Calculated properties

formula  symmetry  theory  remark  highest phonon wavenumber at q = 0 (without LO–TO splitting) [cm^-1]  measured
MgCdO2  Pmc21  HSE06  without LO-TO splitting  552  -
Rh2O3(II)-type Fe2O3  -  r²SCAN+U  without LO-TO splitting  663  Fe2O3 (corundum-type alpha, R-3c): highest zone-centre phonon 614 cm⁻¹ (powder, Raman)
LaHfSbO6  P312  r2SCAN  without LO-TO splitting  660  -
tetragonal Tl2SeCl4  P4/mmm  HSEsol  without LO-TO splitting  273  -
trigonal ZrSn2O6  P-31m  r2SCAN  without LO-TO splitting  714  -
tetragonal ZnInAlSe4  I-4  r2SCAN  without LO-TO splitting  363  -
rhombohedral BaNi2(AsO4)2  R-3  r²SCAN+U  without LO-TO splitting  904  -
Cu2BeGeSe4  I-4  r2SCAN  without LO-TO splitting  468  -
tetragonal RaSr3Zr4O12  P4/mmm  r²SCANh  without LO-TO splitting  801  -
orthorhombic W2As2O9  Cmce  r²SCANh  without LO-TO splitting  1013  -
russellite Bi2WO6  -  PBEsol  without LO-TO splitting  963  highest zone-centre phonon 816 cm⁻¹ (orthorhombic Aurivillius, powder, 300 K, Raman)
tetragonal AgMg2AlTe4  I-42m  r²SCANh  without LO-TO splitting  311  -
trigonal Ti2SnO6  P-31m  r2SCAN  without LO-TO splitting  743  -
Hf7TiO16  P1  r²SCANh  without LO-TO splitting  762  -
orthorhombic LiTiO(AsO4)  Pnma  HSE06  without LO-TO splitting  1004  -
orthorhombic LaTaON2  Fmmm  r²SCANh  without LO-TO splitting  927  -
cubic SrTiO3  Pm-3m  r²SCANh  without LO-TO splitting  542  highest zone-centre phonon 546 cm⁻¹ (cubic perovskite, earlier experimental reports)
cubic Mg3FeO4  Pm-3m  r²SCAN+U  without LO-TO splitting  544  -
trigonal BaSr2O3  P-3m1  r²SCAN0  without LO-TO splitting  449  -
pyrochlore Nd2Zr2O7  -  r2SCAN  without LO-TO splitting  752  -
triclinic Sc4As2O9  P1  r²SCANh  without LO-TO splitting  777  -
monoclinic Sr2Ta2O7  C2/m  r2SCAN  without LO-TO splitting  889  -
Mg2VO3  Immm  r²SCAN+U  without LO-TO splitting  536  -
orthorhombic Sr2GeO4  Pna21  HSE06  without LO-TO splitting  816  -
triclinic Sc2Ti2O7  P-1  r²SCANh  without LO-TO splitting  800  -
monoclinic MgNiGe2O6  C2/c  r²SCAN+U  without LO-TO splitting  840  -
monoclinic Bi4ZnO9  P2/c  r2SCAN  without LO-TO splitting  629  -
tetragonal RaSrZr2O6  P4/mmm  r²SCANh  without LO-TO splitting  761  -
MgHgSi2P4  I-4  r2SCAN  without LO-TO splitting  479  -
monoclinic MgNiP2O7  C2  r²SCAN+U  without LO-TO splitting  1144  -
monoclinic DyTaO4  P2/c  r²SCAN0  without LO-TO splitting  845  -
ε-VO(PO4)  Cc  r2SCAN  without LO-TO splitting  1160  -